Calculated properties

| crystal | symmetry | case | theory | remark | computed lowest direct band-gap energy E_dir [eV] | measured |
|---|---|---|---|---|---|---|
| hexagonal ordered In0.5Ga0.5Se | P-6m2 | ε_biax = -0.8% in the (0001) plane | HSE06@PBE | - | 1.423 | - |
| cubic ordered AlAs0.5Sb0.5 | F-43m | ε_biax = -1% in the (001) plane | HSE06@PBE | - | 1.139 | - |
| trigonal SnSi5 | P3m1 | under an applied pressure of 3 GPa | RPBE | doubtful: the gap is so narrow that the bands may be crossed or inverted | 0.511 | - |
| 2H-SiC | P63mc | - | GW (G0W0 from PBE) | - | 4.999 | SiC (cubic, F-43m): smallest direct gap 6.0 eV (300 K) |
| rhombohedral H2ZrTeO6 | R-3 | - | DFT-r2SCAN | - | 3.895 | - |
| rhombohedral InAlO3 | R3m | -0.8% axial strain in the [0001] direction | DFT-r2SCAN | - | 2.882 | - |
| Sn2SSe | Pmn21 | at 2 GPa | rVV10 | - | 0.771 | - |
| HfS2 | - | 2D sheet, +2% uniaxial strain along the shortest lattice vector | revPBE | - | 1.943 | - |
| K2PtH6 | Fm-3m | - | HSE06@PBE | - | 5.084 | - |
| tetragonal Ca2ZrSnO6 | P4/mmm | - | HSE06@PBE | - | 4.897 | - |
| monoclinic SnGeSi2O8 | Pm | under an applied pressure of 7.5 GPa | DFT-PBE | - | 2.395 | - |
| monoclinic ordered GeS0.25Se0.75 | Pm | under an applied pressure of 6 GPa | DFT-PBE | doubtful: the gap is so narrow that the bands may be crossed or inverted | 0.681 | - |
| CsPbF3 | I4/mcm | - | HSE06@PBE | - | 4.183 | - |
| orthorhombic ZnGeO2 | Pnma | - | rev-vdW-DF2 | - | 1.179 | - |
| cubic Ba7CaZr8O24 | Pm-3m | - | DFT-PBE | - | 3.141 | - |
| tetragonal ordered CdS0.5Se0.5 | P4/mmm | -1.6% axial strain in the [001] direction | HSEsol | doubtful: the step to a band edge, which was taken from another method's bands, may not hold here | 1.355 | - |
| cubic MgCdGa4O8 | F-43m | ε_biax = -1% in the (001) plane | rSCAN | - | 2.697 | - |
| rhombohedral ordered Hf0.5Zr0.5O2 | R-3m | - | HSE06@PBE | - | 5.626 | - |
| monoclinic ordered Ge1.5Si1.5N4 | C2 | +2.4% axial strain in the [001] direction | HSE06@PBE | - | 4.811 | - |
| cubic AlN | F-43m | - | GW (G0W0 from PBEsol) | - | 5.597 | AlN (F-43m): smallest direct gap 5.93 eV (film, spectroscopic ellipsometry) |
| zinc-blende GaP | F-43m | - | MS2 | - | 2.265 | smallest direct gap 2.9 eV (0 K) |
| alpha-quartz SiO2 | P3121 | -2% axial strain in the [0001] direction | PBE0@PBE | - | 8.783 | unstrained SiO2 (P42/mnm): optical gap 8.75 eV (single crystal, 290 K, optical absorption threshold) |
| orthorhombic ordered Mo0.25W0.75S2 | Pmm2 | - | GFN1-xTB (tight binding) | - | 1.598 | Mo0.25W0.75S2 (alloy, P63/mmc): optical gap 1.9 eV (1 layer, reflectance contrast at room temperature) |
| orthorhombic InAl2As2Sb | Imm2 | +0.8% axial strain in the [010] direction | DFT-HSE06 | - | 1.373 | - |